First-principles data

With HSE06, we obtain for a (11-20)-oriented slab of HgAsP (roughly 9 angstroms thick, using the ordered phase's crystallographic axes, outermost phosphorus atoms replaced by bismuth) an ionization energy of 4.22 eV.

Experiment gives IrSn2 (Fm-3m) a volume of 21.22 Å³/atom (diffraction). Calculations on IrSn2 (space group No. 225) with PBEsol yield a V/N of 21.3 Å^3/atom.